Simulation summary

| Formula | Space group | Case | measured | Functional | Remark | Result |
|---|---|---|---|---|---|---|
| V2S3Te | Imm2 | - | - | PBE+D3(BJ) | - | volume 18.1 Å^3/atom |
| cubic SrRuO3 | Pm-3m | under 10 GPa | SrRuO3 (Pnma): ordered moment = 1.4 μB (for Ru, at a low temperature, by neutron diffraction, on a powder) | GGA-PBE | - | density of electronic states g(E) within roughly 0.2 eV on either side of the Fermi level 0.520 states/eV per atom; spin polarization near E_F 4.44 %; maximum atom-resolved spin moment 1.041 Bohr magnetons |
| orthorhombic Al4 Tb1 | Imma | (001) biaxial strain, ε = -1% | - | GGA-PBEsol | - | density of electronic states g(E) within roughly 0.2 eV on either side of the Fermi level 1.604 states/eV per atom; spin polarization near E_F -82.63 %; maximum atom-resolved spin moment 5.904 Bohr magnetons; E(ε) − E(0) 1.784 meV/atom; half-trace of the in-plane stress tensor (compression negative) -1.577 GPa |
| monoclinic Mg5 O7 Zn2 | C2/m | - | - | r²SCAN | without LO-TO splitting | highest optical phonon frequency at Γ 591 cm⁻¹ |
| TiVO4 | Pmn21 | - | - | GGA-PBE | - | ρ 3.924 g/cc; mean NN distance 1.875 Å; a-axis length 3.843 Å; b 3.708 Å; lattice parameter c 9.670 Å |
| trigonal Ag1 Cu3 Zr2 | P3m1 | - | - | GGA-PBEsol | - | volume 15.9 Å^3/atom |
| hexagonal Mo1 S4 V1 | P-6m2 | (0001) biaxial strain, ε = +1% | - | rev-vdW-DF2 | - | perpendicular strain ε_⊥ along the (0001) normal -0.401 % |
| monoclinic Cu1 In4 | C2/m | under 3 GPa | - | GGA-PBEsol | - | a-axis length 5.837 Å; b 3.151 Å; lattice parameter c 11.88 Å; ρ 8.177 g/cc; mean NN distance 2.830 Å; minimum distance from Cu to its nearest neighbors 2.670 Å |